DD-RSH-CAM run on CdZn₇S₆Se₂ (P3m1) finished: calculated smallest direct gap = 3.127 eV
PET-OMat-S (machine-learned potential) run on CuHg₂GaTe₄ (I-42m) finished: bulk modulus = 39 GPa
HSE06 hybrid DFT run on Cd3HgS3Te (Cm) finished: formation enthalpy = -0.60 eV atom⁻¹
r2SCAN meta-GGA run on Ti3Mo3RhCu (R3) finished: D_calc = 8.249 g/cm³, mean nearest-neighbour (NN) spacing = 2.523 angstrom, lattice parameter a = 6.960 angstrom, c = 8.607 angstrom, average distance from the Rh site to its 12 nearest neighbors = 2.759 angstrom
r2SCAN meta-GGA run on Cu₂SnO₃ (Imm2) finished: formation enthalpy = -0.85 eV atom⁻¹
DFT (PBEsol) run on CsRbLi₄As₂ (Pmm2) finished: formation enthalpy = -0.57 eV atom⁻¹
r2SCAN meta-GGA run on RbKLi2Se2 (P4mm), +3% biaxial strain in the (110) plane (remark: without LO-TO splitting) finished: highest optical phonon frequency at Γ = 355 cm^-1
r2SCAN meta-GGA run on Cd2ZnS3 (Cmc21) finished: lattice parameter a = 4.016 angstrom, cell length b = 21.16 angstrom, c = 6.581 angstrom, D_calc = 4.588 g/cm³, mean nearest-neighbour (NN) spacing = 2.438 angstrom
r2SCAN meta-GGA run on CoNi₂Cu (P4/mmm) finished: lowest zone-centre optic mode frequency (negative when imaginary) = 150.0 cm^-1
HSE06 hybrid DFT run on ThSi2-type YSi2 (I41/amd), +1.5% biaxial strain in the (001) plane, other dimensions held finished: calculated band gap Eg = 0.00 eV; vs experiment: unstrained YSi2 (phase not stated): band gap = 0 eV (metallic, no gap)
PET-OMAD-S (machine-learned potential) run on Pt₃Tl (Pm-3m) finished: formation enthalpy = -0.04 eV atom⁻¹
r2SCAN meta-GGA run on Sc₃CuAl₃Si₂ (P-62m) finished: formation enthalpy = -0.68 eV atom⁻¹
mBEEF run on L10 TaIr, +0.5% strain applied along the [100] axis finished: volume per atom = 15.3 Å^3/atom; vs experiment: unstrained TaIr (Pmma): volume = 15.47 Å³/atom (diffraction)
DFT (PBEsol) run on Cu₃AuSb₈ (C2/m) finished: longitudinal sound velocity vl (polycrystalline) = 3.686 km s⁻¹, speed of sound (shear waves, polycrystal) = 1.669 km s⁻¹, Debye temperature from elastic constants = 196.1 K
MACE-MPA-0 (machine-learned potential) run on CuInSb (P4/nmm) finished: volume per atom = 23.2 Å^3/atom
DD-PBE0 run on Al4Te3SeAt4 (P1) finished: calculated smallest direct gap = 2.350 eV
PET-OMat-S (machine-learned potential) run on Sc4GaAlN6 (Amm2) finished: formation enthalpy = -1.44 eV atom⁻¹
r2SCAN meta-GGA run on Ti₂Zn₂NiCuAl₂ (P-4m2) finished: formation enthalpy = -0.33 eV atom⁻¹
WC run on Cu₂B₂SSe₃ (C2) (remark: doubtful: it includes the strain energy of another functional's geometry) finished: formation enthalpy = -0.19 eV atom⁻¹
DFT (PBEsol) run on VFeSb (F-43m), -2.4% biaxial strain in the (001) plane (remark: without LO-TO splitting) finished: highest optical phonon frequency at Γ = 300 cm^-1
DFT (PBEsol) run on AlBN2 (P-4m2) (remark: without LO-TO splitting) finished: highest optical phonon frequency at Γ = 1063 cm^-1
HSE06 hybrid DFT run on W₂Ta (Cmcm) (remark: without LO-TO splitting) finished: highest optical phonon frequency at Γ = 216 cm^-1
DFT-LDA run on NbW3CN3 (Pmm2) finished: volume per atom = 10.2 Å^3/atom
MS-B86bl run on ZrTa₂Al₄ (I4/mmm) finished: volume per atom = 17.5 Å^3/atom
r2SCAN+D3(BJ) run on NaLi₂BrI₂ (I4/mmm), pressure: 3 GPa (remark: without LO-TO splitting) finished: highest optical phonon frequency at Γ = 222 cm^-1
PET-OMat-S (machine-learned potential) run on Be₂Si₂PBi₃ (C2) finished: VRH shear modulus G = 33.82 GPa, Hill-averaged Young's modulus = 84.20 GPa, Poisson's ratio from the Hill-averaged bulk and shear moduli = 0.245, longitudinal sound velocity vl (polycrystalline) = 4.034 km s⁻¹, speed of sound (shear waves, polycrystal) = 2.345 km s⁻¹, Debye temperature from elastic constants = 265.9 K
PET-OMat-S (machine-learned potential) run on La₂Cu₂GeGa (P-6m2) finished: bulk modulus = 65 GPa
HSE06 hybrid DFT run on Ta₂TiW₅ (Pmm2) finished: formation enthalpy = 0.10 eV atom⁻¹
optB88-vdW run on W3Pt6Co2Cu (Cmmm) (remark: doubtful: it includes the strain energy of another functional's geometry) finished: formation enthalpy = -0.16 eV atom⁻¹
PET-MAD-S 1.6 (machine-learned potential) run on MgCdGa₄O₈ (F-43m) finished: bulk modulus = 178 GPa
DFT (PBEsol) run on CsRb₂KS₂ (P-4m2), +2.4% strain applied along the [100] axis finished: volume per atom = 38.2 Å^3/atom
HSE06 hybrid DFT run on rhombohedral LaFeO3 (R-3c), -1% uniaxial strain along [0001] (remark: doubtful) finished: calculated band gap Eg = 1.86 eV